Simulation summary

According to HSEsol, the (11-20) surface of Ga3SbAs2 (P3m1) (4.2 Å film) has an electron affinity of 3.68 eV. At the PBEsol level, a substitutional tin impurity at the aluminum site (4-fold site) in InAl3C3 (P-6m2) (8.33% Sn) shows a density of states within about 0.4 eV of the Fermi level of 0.220 states/eV per atom. According to PBEsol, molybdenum tetraboride (Immm) has a lattice constant a of 2.942 Å, a lattice constant b of 4.948 Å and a lattice constant c of 5.756 Å. At the r²SCAN level, Ti2AlN (P63/mmc) shows a density of states within about 0.4 eV of the Fermi level of 0.424 states/eV per atom. According to PBE, MgCdZn2Te4 (Cm) has a bulk modulus of 39 GPa. According to r2SCAN+rVV10, tetragonal Ba122 (101) (7.6 Å film) (remark: doubtful) has a work function of 3.23 eV. In the lab, BaFe2As2 (122-type iron arsenide, I4/mmm) shows a work function of 1.8 eV ((001) face, photoemission spectroscopy). At the r²SCAN level, a substitutional manganese impurity at the iron site (next to 2 Co, 4 Fe and 6 Ni) in Fe2CoNi2 (Cm) (25% Mn) shows a spin polarisation near the Fermi level of -62.79 %, a net spin moment of the cell of 18.47 μB and a largest spin moment on one atom of 3.458 μB. According to HSE06@PBE, Ga3PAs2 (100) (I-4m2) (7.9 Å film) has a calculated smallest direct gap of 2.076 eV.